Simulation summary

## Ba₂Ge₃InZn₄ in No. 115, neutral V_Zn center (site 1 of 3), pure-element reservoirs, 30-atom supercell
BEEF-vdW results
remark: doubtful: it includes the strain energy of another functional's geometry
formation enthalpy: 0.80 eV

## GaInO₃ II
r²SCAN results
cell parameter a: 3.330 Å
c-axis length: 12.07 Å
experiment: a = 3.31, c = 12.039 Å (diffraction)

## Ga3NPAs in Imm2, (100) surface, 7.4 Å film
HSE06 results
surface energy: 0.63 J m⁻²

## Ag₇La₂Zn in No. 38
PBEsol results
remark: doubtful: the cell and its end members may not have kept one structure
ΔE_mix vs. Cmcm LaZn₄ and Cmcm LaAg₄: -4.184 meV per atom

## magnesium aluminium oxide in No. 63, Pt_Al center, 1 of 12 replaced
DD-RSH-CAM results
calculated largest E_g near the Fermi energy: 4.671 eV
calculated ε(lowest unoccupied) − ε(highest occupied): 4.671 eV
net spin magnetisation per cell: 1 μB
maximum local spin moment: 0.629 μB

## Cr23C6 in Fm-3m, Re substituting for Cr (12-fold site), 1 in 23
HSE06 results
substitution energy: -0.44 eV

## In5Ga3TeSe7 in Pm, neutral Se vacancy (site 3 of 7), 32-atom cell, from the pure elements
PET-OMat-S+D3(BJ) (machine-learned potential) results
formation enthalpy: 2.27 eV

## AgLa₃Se₇Si in No. 173, Sb_Se center (site 1 of 3), 1 of 28 replaced
SevenNet-l3i5 (machine-learned potential) results
substitution energy: 2.02 eV

## CuMg₅, thin (10-10)-oriented layer, approximately 9 Å in thickness, {11-20}-oriented in the parent hexagonal frame, indium in place of the outermost magnesium
sX-LDA results
density of states N(E) averaged over approximately E_F ± 0.2 eV: 0.303 states/eV per atom

## Zn2SnS4 in P-42m
PBEsol results
calculated band gap: 1.13 eV

## AlIn₂N₄Sc(100) surface in No. 82, t_film = 12.0 Å
PBEsol results
surface energy: 2.84 J m⁻²

## MoTa₂Ti(010) surface in No. 71, t_film = 6.9 Å
HSE06 results
density of states N(E) averaged over approximately E_F ± 0.2 eV: 0.882 states/eV per atom

## Al₄NP₃ in No. 8
GFN1-xTB (tight binding) results
incompressibility: 73 GPa

## spinel manganese(IV) oxide(001) surface, t_film = 8.0 Å
HSE06 results
remark: not the ground state
calculated band gap: 2.69 eV
experiment: bulk MnO2 (β): band gap = 0.26 eV (thermal gap from intrinsic conduction, intrinsic conductivity vs temperature)

## AsNbO₈Yb₂ in No. 119
PBEsol results
mean atomic volume: 13.2 Å³/atom

## CsYZnSe3 in Cmcm, Sb substituting for Se (4-fold site), 1 in 18
PBEsol results
substitution energy: 2.78 eV